DFT results

HSE06 run on Ta2IrNi8 (C2/m, No. 12) finished: computed band gap = 0.0 eV
M05-2X run on CaPdCl6 (R-3m, No. 166), on the lattice of SrPdCl6 (remark: doubtful: the run may have ended in a false, metastable or unconverged electronic or spin state) finished: computed band gap = 4.2 eV
HSE06 run on Sr2SiPtO6 (I4/m, No. 87) finished: computed band gap = 2.0 eV
HSE06 run on SrNiCuAu (Pm, No. 6) finished: computed band gap = 0.0 eV
RS-DDH run on C6H8N2O2 (P2_1/c, No. 14), -1.2% biaxial strain in the (001) plane finished: computed band gap = 4.4 eV
HSE06 run on Pb3S2Te (P-3m1, No. 164) finished: computed band gap = 0.8 eV
PBEsol run on δ′-Ti2N (I4_1/amd, No. 141), +2.4% uniaxial strain along [001] finished: computed band gap = 0.0 eV
HSE06 run on Ba3Sc4O9 (R-3, No. 148) finished: computed band gap = 5.2 eV
vdW-DF-C09 run on IrCo3 (C2/m, No. 12) finished: computed band gap = 0.0 eV
HSE12 run on HNiTe2 (Pmn2_1, No. 31) finished: computed band gap = 0.0 eV
DD-RSH-CAM run on Ca2GeO4 (Ama2), on the lattice of Sr2GeO4 finished: computed band gap = 6.3 eV
rVV10 run on Xe (Im-3m), at 4.5 GPa finished: computed band gap = 5.9 eV; vs measured: Xe (Fm-3m) at ambient pressure: optical gap 8.37 eV (n=1 exciton in vacuum-ultraviolet absorption)